Computed values

zinc-blende copper monochloride (#216), +4.5% strain along the [110] axis, no transverse cell relaxation by PET-OMAD-S+D3(BJ) (machine-learned potential) (remark: without LO-TO splitting) => highest phonon wavenumber at q = 0 (without LO–TO splitting) 175 cm-1; vs expt.: unstrained CuCl (F-43m): highest zone-centre phonon 173 cm⁻¹ (single crystal, 80 K, Raman)
As<sub>2</sub>B<sub>2</sub>In<sub>2</sub>PSb (#5) by PET-OMAD-S (machine-learned potential) (remark: without LO-TO splitting) => highest phonon wavenumber at q = 0 (without LO–TO splitting) 657 cm-1
ordered W<sub>0.5</sub>Mo<sub>0.5</sub>S<sub>2</sub>, 2D sheet, +1% equibiaxial in-plane strain by PBEsol (remark: without LO-TO splitting) => highest phonon wavenumber at q = 0 (without LO–TO splitting) 455 cm-1
YCd4SbO4 (P4/mmm), at 5 GPa by PBE (remark: without LO-TO splitting) => highest phonon wavenumber at q = 0 (without LO–TO splitting) 457 cm-1
In3PAs2 (Imm2) by PET-OMat-S (machine-learned potential) (remark: without LO-TO splitting) => highest phonon wavenumber at q = 0 (without LO–TO splitting) 292 cm-1
YHfC2 (R-3m), on the lattice of YNbC2 by PET-MAD-S 1.6 (machine-learned potential) (remark: without LO-TO splitting) => highest phonon wavenumber at q = 0 (without LO–TO splitting) 623 cm-1
Hg6S5Te (P3m1) by Stillinger-Weber (force field) (remark: without LO-TO splitting) => highest phonon wavenumber at q = 0 (without LO–TO splitting) 345 cm-1
2H-metallic silver by PBE (remark: without LO-TO splitting) => highest phonon wavenumber at q = 0 (without LO–TO splitting) 159 cm-1
Al<sub>2</sub>Ga<sub>3</sub>InN<sub>6</sub> (#115), +3% (001) biaxial strain by PBE (remark: without LO-TO splitting) => highest phonon wavenumber at q = 0 (without LO–TO splitting) 706 cm-1
ordered Sn<sub>0.5</sub>Si<sub>0.5</sub>Pb<sub>4</sub> (#8) by PET-OMat-S (machine-learned potential) (remark: without LO-TO splitting) => highest phonon wavenumber at q = 0 (without LO–TO splitting) 254 cm-1
ordered Al<sub>0.75</sub>In<sub>0.25</sub>P (#215), +0.5% (001) biaxial strain by PBEsol (remark: without LO-TO splitting) => highest phonon wavenumber at q = 0 (without LO–TO splitting) 421 cm-1
ZrWMo2N4 (P-3m1) by PET-OMat-S (machine-learned potential) (remark: without LO-TO splitting) => highest phonon wavenumber at q = 0 (without LO–TO splitting) 794 cm-1
HCoS2 (Cmcm) by PET-OMat-S (machine-learned potential) (remark: without LO-TO splitting) => highest phonon wavenumber at q = 0 (without LO–TO splitting) 1119 cm-1
Co<sub>9</sub>Mn<sub>5</sub> (#156) by PET-OMat-S (machine-learned potential) (remark: without LO-TO splitting) => highest phonon wavenumber at q = 0 (without LO–TO splitting) 281 cm-1
rock-salt SrS (Fm-3m) by r²SCAN (remark: without LO-TO splitting) => highest phonon wavenumber at q = 0 (without LO–TO splitting) 185 cm-1; vs expt.: zone-centre TO phonon 194 cm⁻¹ (NaCl type)
ordered AlP<sub>0.5</sub>As<sub>0.5</sub> (#160), ε_[1-100] = -1%, uniaxial by PBEsol (remark: without LO-TO splitting) => highest phonon wavenumber at q = 0 (without LO–TO splitting) 418 cm-1
Li<sub>2</sub>MgSn (#194) by PBEsol (remark: without LO-TO splitting) => highest phonon wavenumber at q = 0 (without LO–TO splitting) 368 cm-1
zinc-blende GaSb (F-43m) by PBE (remark: without LO-TO splitting) => highest phonon wavenumber at q = 0 (without LO–TO splitting) 209 cm-1; vs expt.: highest zone-centre phonon 226 cm⁻¹ (by Raman scattering, on a bulk sample)
SiGe (Pmna), +1.5% shear strain between [100] and [010] by MACE-MPA-0 (machine-learned potential) (remark: without LO-TO splitting) => highest phonon wavenumber at q = 0 (without LO–TO splitting) 419 cm-1; vs expt.: Si0.5Ge0.5 (diamond-type random alloy, Fd-3m): highest zone-centre phonon 490 cm⁻¹ (film, 300 K, Raman scattering)
O<sub>9</sub>Pb<sub>3</sub>Ti<sub>2</sub>Zr (#6) by MACE-MPA-0+D3(BJ) (machine-learned potential) (remark: without LO-TO splitting) => highest phonon wavenumber at q = 0 (without LO–TO splitting) 824 cm-1
L10 PdZn, +1.6% strain along the [001] axis, no transverse cell relaxation by PBEsol (remark: without LO-TO splitting) => highest phonon wavenumber at q = 0 (without LO–TO splitting) 207 cm-1
NiPd<sub>2</sub>PtSi<sub>4</sub> (#99) by MACE-MPA-0 (machine-learned potential) (remark: without LO-TO splitting) => highest phonon wavenumber at q = 0 (without LO–TO splitting) 359 cm-1
GeZnTe2 (R-3m) by SevenNet-0 (machine-learned potential) (remark: without LO-TO splitting) => highest phonon wavenumber at q = 0 (without LO–TO splitting) 141 cm-1
Cd2SeTe (R3m), -2% biaxial strain in the (0001) plane by Stillinger-Weber (force field) (remark: without LO-TO splitting) => highest phonon wavenumber at q = 0 (without LO–TO splitting) 247 cm-1
AgCuSn2 (P3m1) by MACE-MPA-0 (machine-learned potential) (remark: without LO-TO splitting) => highest phonon wavenumber at q = 0 (without LO–TO splitting) 166 cm-1
Al2CS (R3m), +1% uniaxial strain along [1-100], other dimensions held by PBEsol (remark: without LO-TO splitting) => highest phonon wavenumber at q = 0 (without LO–TO splitting) 727 cm-1
HfZr2N3 (I4/mmm) by SevenNet-0 (machine-learned potential) (remark: without LO-TO splitting) => highest phonon wavenumber at q = 0 (without LO–TO splitting) 444 cm-1
titanium(III) nitride by revPBE (remark: without LO-TO splitting) => highest phonon wavenumber at q = 0 (without LO–TO splitting) 495 cm-1
VFe (Pm-3m) by PBEsol (remark: without LO-TO splitting) => highest phonon wavenumber at q = 0 (without LO–TO splitting) 212 cm-1
ordered Ge<sub>0.875</sub>Si<sub>0.125</sub> (#156) by LDA (remark: without LO-TO splitting) => highest phonon wavenumber at q = 0 (without LO–TO splitting) 395 cm-1
ordered W<sub>0.5</sub>Mo<sub>0.5</sub> (#65), ε_[001] = -1.6%, uniaxial by EAM (force field) (remark: without LO-TO splitting) => highest phonon wavenumber at q = 0 (without LO–TO splitting) 276 cm-1
Ga<sub>2</sub>MgS<sub>2</sub>Se<sub>2</sub> (#5) by SevenNet-l3i5 (machine-learned potential) (remark: without LO-TO splitting) => highest phonon wavenumber at q = 0 (without LO–TO splitting) 333 cm-1